Calculations on Ca2CdAs2 in Cm with r2SCAN+rVV10 yield a volume of 24.7 Å³/atom. Measurements on it find a volume of 25.00 Å³/atom (296 K, diffraction).
Calculations on pyrochlore Y2Hf2O7 with r2SCAN yield a volume of 13.0 Å³/atom.